## MgRh3In2 (P-3m1, #164), indium-site lead, 1 out of 12
hybrid DFT (HSE06) results
substitution energy: 0.8 eV

## Ti2FeIr (Fm-3m, #225)
rMS-RPBEl results
net magnetic moment: 0.2 μB per atom

## HgGeSb2 (I-42d, #122), (110) face, film thickness 6.7 Å
DFT (r2SCAN) results
surface energy: 0.4 J/m²

## AgCu9 (Cmmm), (100) surface, 7.3 Å film
DFT (PBEsol) results
theoretical band gap: 0.0 eV

## TiNi6Al (P4/mmm)
r2SCAN+rVV10 results
density of states within about 0.4 eV of the Fermi level: 0.720 states/eV per atom

## BaSrPd2P2 (P-3m1, #164), phosphorus-site sulfur, 1 out of 8
hybrid DFT (HSE06) results
substitution energy: -1.1 eV

## NiSe (P42/mnm), (100) surface, 9.6 Å film
DFT (r2SCAN) results
work function: 5.5 eV

## fergusonite yttrium vanadate, yttrium-site sodium, 1 out of 4
DFT (r2SCAN) results
remark: doubtful
net spin moment of the cell: 0.044 μB

## MnAsS4 (C2/m)
hybrid DFT (HSE06) results
density of states within about 0.2 eV of the Fermi level: 0.133 states/eV per atom
spin polarisation near the Fermi level: -21.19 %
largest spin moment on one atom: 3.169 μB

## La2RuAgC (P4/mmm, #123), silver-site magnesium, 1 out of 6
DFT-LDA results
density of states within about 0.4 eV of the Fermi level: 0.563 states/eV per atom

## Sc2MnRh3 (Cmmm, #65), (100) face, film thickness 8.7 Å
DFT (r2SCAN) results
work function: 4.1 eV

## ZrSnSSe3 (Pmn21), sheet, 2 layers
HSE06+D3(BJ) results
remark: doubtful: this k-mesh is coarse for a metal
ionization potential: 6.4 eV

## Sn5Ge3Si4 (P3m1, #156)
DFT-LDA results
remark: doubtful: it includes the strain energy of another functional's geometry
formation energy: 0.1 eV per atom

## niobium(II) oxide (Pm-3m, #221)
DFT (r2SCAN) results
volume: 12 Å³ per atom
lab value: volume = 12.44 Å³/atom (diffraction)

## AgAl (C2/m)
hybrid DFT (HSE06) results
density of states within about 0.2 eV of the Fermi level: 0.235 states/eV per atom

## Si3C (P-6m2, #187), carbon-site nitrogen, 1 out of 8
SevenNet-l3i5 (machine-learned potential) results
substitution energy: 0.1 eV